Simulation summary

Task: estimate the r2SCAN+rVV10 result for AcZn₂GeSi in I4mm.
Answer: atomic volume 20.2 A^3/atom

Q: What does r2SCAN+rVV10 give for CaCuGe₂O₆ in C2/c?
A: The atomic volume is 11.8 A^3/atom.
Experiment gives CaCuGe2O6 (P21/c) a volume of 11.73 Å³/atom (200 K, diffraction).

Task: estimate the r2SCAN result for NaSrNi₂O₆ in P6̄m2.
Answer: atomic volume 11.7 A^3/atom

Q: What does r2SCANh give for TlAg2PS4 in I-42m?
A: The atomic volume is 22.8 A^3/atom.

Q: What does r2SCAN give for Zr₅Rh₂In₄ in Pbam?
A: The atomic volume is 20.6 A^3/atom.
In the lab, Zr5Rh2In4 (Pbam) shows a volume of 20.23 Å³/atom (diffraction).

Task: estimate the r2SCAN+U result for MnW₂O₆ in P4₂/mnm.
Answer: atomic volume 11.3 A^3/atom

Q: What does r2SCAN+rVV10 give for Zn₃Se₃·8H₂O in Imm2?
A: The atomic volume is 11.8 A^3/atom.

Task: estimate the r2SCAN+rVV10 result for Tl2SrO4 in Fd-3m.
Answer: atomic volume 16.5 A^3/atom
Experiment gives Tl2SrO4 (Pnma) a volume of 14.27 Å³/atom (diffraction).

Q: What does r2SCAN give for EuMgGe in Pnma?
A: The atomic volume is 24.3 A^3/atom.

Task: estimate the r2SCAN result for Co2Pt8As in P4/mmm.
Answer: atomic volume 15.3 A^3/atom

Task: estimate the r2SCAN result for MgNbB3H in Cmcm (no spin).
Answer: atomic volume 9.8 A^3/atom

Q: What does r2SCAN+rVV10 give for BaNiGe in Pnma?
A: The atomic volume is 24.7 A^3/atom.
As measured, it has a volume of 25.03 Å³/atom (293 K, diffraction).

Q: What does r2SCAN give for HfZr₂O in C222₁?
A: The atomic volume is 17.7 A^3/atom.

Task: estimate the PBE result for Sm2ZrN3 in P-3m1.
Answer: atomic volume 14.6 A^3/atom

Q: What does r2SCAN+rVV10 give for K2Ti5O8N2 in C2/m?
A: The atomic volume is 12.2 A^3/atom.

Q: What does r2SCAN give for CaRuRh₂B₂ in Cmmm?
A: The atomic volume is 13.0 A^3/atom.

Q: What does r2SCAN+D4 give for C₁₂N₈S₂ in C2/m?
A: The atomic volume is 14.4 A^3/atom.

Task: estimate the r2SCAN result for GdZnBr₄Cl in P4/n.
Answer: atomic volume 30.9 A^3/atom

Q: What does r2SCAN give for ST12 germanium?
A: The atomic volume is 20.9 A^3/atom.
As measured, it has a volume of 20.45 Å³/atom (diffraction).

Task: estimate the r2SCAN result for HfNi₃H₄ in Pmc2₁.
Answer: atomic volume 7.6 A^3/atom

Task: estimate the r2SCAN result for TmMn₂Ge₂ in I4/mmm.
Answer: atomic volume 17.6 A^3/atom

Q: What does r2SCAN give for Sr₂Ca₃Lu₄O₁₁ in C2/m?
A: The atomic volume is 14.1 A^3/atom.

Task: estimate the PBE0 result for YO(OH) in P21/m.
Answer: atomic volume 11.0 A^3/atom

Q: What does r2SCAN give for rubidium tin iodide in Pnma?
A: The atomic volume is 44.9 A^3/atom.
When RbSnI3 (Pnma) is measured, the volume is 41.84 Å³/atom (diffraction).

Task: estimate the r2SCAN result for SrIn₂ in P6₃/mmc.
Answer: atomic volume 29.8 A^3/atom

Task: estimate the PBEsol result for TlAcF₆ in P2₁/m.
Answer: atomic volume 13.9 A^3/atom

Q: What does r2SCAN give for SrNi₂P₂ in I4/mmm?
A: The atomic volume is 16.8 A^3/atom.

Task: estimate the PBE result for CaAlF5 in Cm.
Answer: atomic volume 13.8 A^3/atom
When CaAlF5 (C2/c) is measured, the volume is 13.09 Å³/atom (diffraction).

Q: What does HSEsol give for Cs₂CuSbBr₆ in P3m1?
A: The atomic volume is 36.7 A^3/atom.

Task: estimate the r2SCAN result for Ba₂AgNbO₆ in Fm3̄m.
Answer: atomic volume 14.2 A^3/atom

Task: estimate the PBE result for TmCo2ScO6 in Pmn21.
Answer: atomic volume 9.8 A^3/atom

Task: estimate the r2SCAN result for AgVO3 in C2/c.
Answer: atomic volume 15.1 A^3/atom
When AgVO3 (C2/c) is measured, the volume is 14.08 Å³/atom (diffraction).